{"formula": "AlB2As3", "sg": "Cmcm, no. 63", "xc": "HSE06@PBE", "calculated minimum direct energy gap [eV]": 1.120}
{"formula": "Mo2SSe3", "sg": "P-3m1", "case": "+1.6% biaxial strain in the (0001) plane, other dimensions held", "xc": "HSE06@PBE", "calculated minimum direct energy gap [eV]": 1.721}
{"formula": "SnSi7C8", "sg": "R3m, no. 160", "case": "applied [0001]–[1-100] shear of +3.6%", "xc": "GFN1-xTB (tight binding)", "calculated minimum direct energy gap [eV]": 2.399}
{"formula": "RbNbO3 (rubidium niobium oxide)", "sg": "P4mm, no. 99", "xc": "PBE", "calculated minimum direct energy gap [eV]": 2.630}
{"formula": "HfZr3O8 (hafnium zirconium oxide)", "sg": "P-4m2, no. 115", "case": "-3% biaxial strain parallel to (001)", "xc": "AM05", "calculated minimum direct energy gap [eV]": 4.193}
{"formula": "Sr2InTaO6 (strontium indium tantalum oxide)", "sg": "C2/m, no. 12", "xc": "HSE06@PBE", "calculated minimum direct energy gap [eV]": 5.636, "measured": "Sr2InTaO6 (P21/c): band gap = 3.84 eV (powder, diffuse reflectance)"}
{"formula": "SrCl2 (strontium chloride)", "sg": "Pnnm, no. 58", "xc": "GW (G₀W₀@PBE)", "calculated minimum direct energy gap [eV]": 8.003, "measured": "SrCl2 (Fm-3m): band gap = 7.5 eV (Cl K and L2)"}
{"formula": "LaCuOSe", "sg": "P4/nmm, no. 129", "xc": "HSE03", "calculated minimum direct energy gap [eV]": 2.493, "measured": "band gap = 2.8 eV (direct)"}